Computed values

According to r2SCAN+rVV10, rhombohedral Hf₂Te₃ in R3̄ has a magnetization M of 0.00 Bohr magnetons per atom. At the DFT (r2SCAN) level, the (10-1) surface of CaPt3O6 in C2/m shows a work function Φ of 5.63 eV. At the perturbation theory (r2SCAN) level, rhombohedral Bi₆MoO₁₂ in R3̄ (temperature: 900, bands: hse06, carriers: electrons, doping: 19) shows an electronic contribution to the dielectric constant as entered in AMSET of 6.6. At the r2SCAN+rVV10 level, the (111) surface of AuSbTe in C2/c shows a surface energy of 0.50 J/m^2. According to r2SCAN+U, orthorhombic CaO₄V₂ in Fddd (remark: the crystal is unstable) has an energy released on reaction with ice of 0.39 eV per molecule. According to hybrid DFT (HSE06), rhombohedral ordered SnAs₀.₅P₀.₅ in R3m has a calculated smallest direct gap of 0.72 eV, a density of 4.81 g/cm3 and an energy above the convex hull of competing phases of 54 meV per atom. When CNTi2 (alloy, Fm-3m) is measured, the Young's modulus is 430 GPa (sound velocity). At the DFT (r2SCAN) level, rhombohedral CNTi₂ in R3̄m shows a shear elastic modulus of 208 GPa and a Young's modulus of 501 GPa. According to DFT (r2SCAN), triclinic Cs₄Hf₃O₉ in P1̄ has a cell volume per atom of 20.6 Å3/atom. At the DFT (r2SCAN) level, Zn2HfTiN4 in Pmn21 shows a magnetization M of 0.00 Bohr magnetons per atom. According to isotropic Eliashberg theory in r2SCAN, ScZrNb4Cu3 in P4/nmm (spin-orbit: if heavy) has a superconducting critical temperature Tc from the isotropic Eliashberg equations of 12.4 K. According to r2SCAN+U, Ni2Pd3O8 in R-3m (temperature: 300) (remark: without scattering by spins) has a maximum directional κL at 300 K from the r2SCAN+U phonon Boltzmann transport equation of 18.54 W/(m K), an average lattice thermal conductivity of the isotopically pure crystal at 300 K (BTE, r2SCAN+U) of 14.87 W/(m K), a r2SCAN+U phonon thermal conductivity in the a direction at 300 K from Boltzmann transport theory of 18.54 W/(m K), a b-axis κL at 300 K from the phonon BTE with r2SCAN+U of 18.54 W/(m K) and a r²SCAN+U Boltzmann transport lattice thermal conductivity κ_lat along [001] at 300 K of 6.52 W/(m K). At the a learned potential, quasi-harmonic to first order, on a structure that the potential relaxed and DFT didn't level, HfGeO4 in I41/a shows an αc (300 K, MLIP) of 6.3 ppm/K.